Mg3MnFe2Pt6 in Cmmm
functional: PBEsol
remark: not the ground state; doubtful: it relaxed to a cell whose proportions differ from the given one's by over 8%
calculated band gap E_g: 0.00 eV

TaSi4C5 in Cm
functional: PBEsol
calculated band gap E_g: 0.00 eV

magnesite (MgCO3) in R-3c, at 10 GPa
functional: r²SCAN+D4
V/N: 8.5 Å3/atom
experiment: MgCO3 (R-3c) at ambient pressure: volume = 9.31 Å³/atom (297 K, diffraction)

YInSc2Al2N6 in Cm
functional: PBEsol
longitudinal wave velocity of the polycrystalline aggregate: 8.230 km/s
isotropic aggregate V_S: 4.802 km/s
θ_D from the mean sound velocity: 712.7 K

CaYS2 in P4/mmm
functional: HSE06
density of states within about 0.2 eV of the Fermi energy: 0.222 states/eV per atom
average band velocity magnitude at E_F: 10.29 10⁵ m/s

CaMgAu2 in P4/mmm
functional: r²SCAN+SOC
ΔH_f: -0.71 eV per atom

Ca2Mg2PAsI2 in P2/m
functional: PBEsol
V/N: 27.1 Å3/atom

Zr3PtSe8 in P-3m1
functional: LDA
remark: doubtful: the gap is so narrow that the bands may be crossed or inverted
calculated lowest direct bandgap: 0.801 eV

Ta4GeC2P in P-6m2
functional: PBEsol
density of states within about 0.2 eV of the Fermi energy: 0.308 states/eV per atom
G_VRH: 133.1 GPa
E_VRH: 337.2 GPa
single-crystal elastic constant C11: 367.0 GPa
single-crystal elastic constant C12: 157.4 GPa
single-crystal elastic constant C13: 189.4 GPa

ordered NaBa0.5Sr0.5As in P-4m2
functional: PBEsol
calculated band gap E_g: 0.81 eV

NbW3Ru2C3 in P3m1
functional: r2SCAN
density of states within about 0.2 eV of the Fermi energy: 0.604 states/eV per atom

ordered Sc0.75Al0.25N in C2/m, -0.75% biaxial strain parallel to (001)
functional: HSE06
calculated lowest direct bandgap: 2.457 eV